DFT-PBEsol run on Ca2SmIr (space group No. 63) finished: net magnetization = 1.50 Bohr magnetons per atom
DFT-PBEsol run on MnSe (space group No. 194), 90° spin-spiral state finished: net magnetization = 0.00 Bohr magnetons per atom
DFT (LDA) run on MnFeGe (space group No. 194), under an applied pressure of 3 GPa finished: net magnetization = 0.88 Bohr magnetons per atom
r²SCAN-L run on CrPd6Au2 (space group C2/m) finished: net magnetization = 0.39 Bohr magnetons per atom
DFT-PBEsol run on Co5Al (space group No. 189), under biaxial strain of -1% in the (0001) plane finished: net magnetization = 1.09 Bohr magnetons per atom
HISS run on Cr2O3 (space group No. 71), magnetic ordering: UUD finished: net magnetization = 0.40 Bohr magnetons per atom
DFT (LDA) run on CrPt6Pb (space group No. 123) finished: net magnetization = 0.34 Bohr magnetons per atom
DFT-HSE06 run on NiC2N2SeS (space group No. 8), magnetic ordering: UUD finished: net magnetization = 0.10 Bohr magnetons per atom
DFT-HSE06 run on MnFe4Al3 (space group P4/mmm) (remark: doubtful: it relaxed to a cell whose proportions differ from the given one's by over 8%) finished: net magnetization = 1.85 Bohr magnetons per atom
WC run on PrRhNiPbSb (space group No. 129) finished: net magnetization = 0.44 Bohr magnetons per atom
DFT-PBEsol run on Hf2CoPd9 (space group No. 123) finished: net magnetization = 0.24 Bohr magnetons per atom
TM run on 2H delafossite CuCrO2 finished: net magnetization = 0.75 Bohr magnetons per atom
DFT-r2SCAN run on CuZrF6 (space group No. 2) finished: net magnetization = 0.12 Bohr magnetons per atom
DFT-r2SCAN run on Ba2FeO5 (space group No. 107), magnetic ordering: UUD (remark: doubtful: the cells may be in different spin or electronic states, so their differences needn't come from the stated change) finished: net magnetization = 0.08 Bohr magnetons per atom
DFT-r2SCAN run on Fe2InSi (space group No. 123) (remark: doubtful: it relaxed to a cell whose proportions differ from the given one's by over 8%) finished: net magnetization = 0.94 Bohr magnetons per atom
DFT (LDA) run on Ni2Cu4Al (space group R3m) finished: net magnetization = 0.04 Bohr magnetons per atom
PBEsol+SOC run on ordered EuMg0.5Zn0.5Al3 (space group No. 21) finished: net magnetization = 1.38 Bohr magnetons per atom
DFT-PBEsol run on NiTiO3 (space group R32), -3% biaxial strain in the (0001) plane (remark: not the ground state) finished: net magnetization = 0.40 Bohr magnetons per atom; vs expt.: unstrained NiTiO3 (R-3): saturation moment per atom = 0.446 μB (in a saturating field, 1.5 K, pulsed-field magnetisation)
revTPSS run on TiCo4Cu (space group F-43m), on the lattice of TiCo4Pt (remark: doubtful) finished: net magnetization = 0.81 Bohr magnetons per atom
DFT-r2SCAN run on HfCuF6 (space group R-3) finished: net magnetization = 0.12 Bohr magnetons per atom
DFT-PBEsol run on CrPd8 (space group No. 139), AFM, alternating (101) planes finished: net magnetization = 0.00 Bohr magnetons per atom
optPBE-vdW run on Co2PdPtFe8 (space group No. 12) finished: net magnetization = 2.04 Bohr magnetons per atom
PBEsol+U run on BaCuNiF6 (space group No. 5) finished: net magnetization = 0.22 Bohr magnetons per atom
DFT-r2SCAN run on SrCaIrGaO6 (space group No. 8) finished: net magnetization = 0.20 Bohr magnetons per atom